Computed values

BiSiTe₃, Pb_Bi center in a sheet, on 1 of 6 sublattice sites by HSE06 hybrid DFT -> calculated largest energy gap near the Fermi level 1.556 eV, total magnetization of the cell 1 μB, largest atomic spin magnetic moment 0.068 μB
scheelite-type CaMoO₄, K_Ca center, on 1 of 4 sublattice sites by HLE17 -> calculated largest energy gap near the Fermi level 3.311 eV, calculated energy gap between occupied and unoccupied states 0.000 eV [experiment: undoped CaMoO4 (I41/a): band gap 4.76 eV (single crystal, optical absorption edge)]
tungstenite (S₂W) [P6₃/mmc] by HSE06+D3(BJ) -> calculated largest energy gap near the Fermi level 1.561 eV, calculated energy gap between occupied and unoccupied states 1.561 eV [experiment: band gap 1.35 eV (indirect)]
Al₂O₄Zn spinel, P_Zn center, on 1 of 8 sublattice sites by HSE06 hybrid DFT -> calculated largest energy gap near the Fermi level 2.533 eV, calculated energy gap between occupied and unoccupied states 2.533 eV, total magnetization of the cell 1 μB, largest atomic spin magnetic moment 0.245 μB
AlLiO₆Si₂ [C222], Alᵢ⁰ center, 40-atom simulation cell by DD-r2SCANH (remark: doubtful) -> calculated largest energy gap near the Fermi level 3.775 eV
CdNa₂O₄Ti [I4̄], N_O center, on 1 of 16 sublattice sites by PBEsol+U (remark: doubtful) -> calculated largest energy gap near the Fermi level 1.522 eV
S₂Sn [R3̄m], Hf_Sn center (site 2 of 2), on 1 of 12 sublattice sites by HSE06+D3(BJ) -> calculated largest energy gap near the Fermi level 1.668 eV, calculated energy gap between occupied and unoccupied states 1.668 eV [experiment: undoped S2Sn (2H polytype, hexagonal layered, P-3m1): band gap 2.48 eV (single crystal, 0 K, FTIR optical absorption)]
Cr₂MgTe₄ [I4₁/amd] by HSE06 hybrid DFT -> calculated largest energy gap near the Fermi level 0.679 eV, calculated energy gap between occupied and unoccupied states 0.679 eV, largest atomic spin magnetic moment 3.282 μB
Cd2Zn4S3Se3 [P3m1], P substituting for S (site 1 of 3), 1 in 12 by DD-PBE0 (remark: doubtful: the run may have ended in a false, metastable or unconverged electronic or spin state) -> calculated largest energy gap near the Fermi level 1.430 eV, total magnetization of the cell 0.000 μB, largest atomic spin magnetic moment 0.065 μB
Ga2Al4AsSb5 [P3m1] by HSE06 hybrid DFT -> calculated largest energy gap near the Fermi level 0.923 eV, calculated energy gap between occupied and unoccupied states 0.923 eV
chalcopyrite-type GeP₂Zn, Mo_Zn center, on 1 of 8 sublattice sites by r2SCAN meta-GGA -> calculated largest energy gap near the Fermi level 0.444 eV, calculated energy gap between occupied and unoccupied states 0.444 eV [experiment: undoped GeP2Zn (chalcopyrite, I-42d): band gap 2.2 eV (0 K, direct)]
AlAs₃Ga₂ [R3], In_Al center (site 2 of 2), on 1 of 4 sublattice sites by HSE06 hybrid DFT -> calculated largest energy gap near the Fermi level 1.367 eV, calculated energy gap between occupied and unoccupied states 1.367 eV